DFT results

Ca3ZnMnO6 (space group R-3c)
functional: GAM
remark: not the ground state
largest local magnetic moment (spin contribution): 2.960 Bohr magnetons
observed: ordered moment 2.36 μB (for Mn, at 5 K, by neutron diffraction, on a powder)

GeBi4S7 (space group #8), V(Bi)^{0} defect (site 4 of 4), 36-atom host supercell, chemical potentials taken from the elemental phases
functional: PET-OMat-S (machine-learned potential)
remark: doubtful: it includes the strain energy of another functional's geometry
defect formation enthalpy ΔHf: 1.4 eV

Hf4AuZnC2 (space group #187), (11-20) facet, 8.1 Å slab
functional: r²SCAN+SOC
remark: doubtful: it includes the strain energy of another functional's geometry
γ_surf: 2.1 J/m2

TaSnS3Se (space group #156), Cl(S) defect (site 2 of 3), sublattice concentration 1/12
functional: r²SCAN-L
D(E) averaged from about 0.4 eV below to about 0.4 eV above EF: 0.435 states/eV per atom

RuAl2 (space group #139), Pt(Al) defect, sublattice concentration 1/18
functional: DFT (LDA)
calculated gap between the highest occupied and lowest unoccupied levels: 0.000 eV

LaNi2GeN (space group #63)
functional: DFT-PBEsol
lowest optical-branch frequency at the BZ center (negative for an imaginary mode): 101.2 cm^-1

AlGa (space group #166), H(i)^{0} defect, -1.5% equibiaxial strain in (0001) ∥ cubic {111}, supercell size: 32 atoms, μ at the Al-rich limit
functional: PET-MAD-S 1.6 (machine-learned potential)
defect formation enthalpy ΔHf: 0.9 eV

SrAu2Cu (space group #166), (10-10) facet, 7.7 Å slab
functional: PBEsol+D3(BJ)
remark: doubtful: it includes the strain energy of another functional's geometry
γ_surf: 1.4 J/m2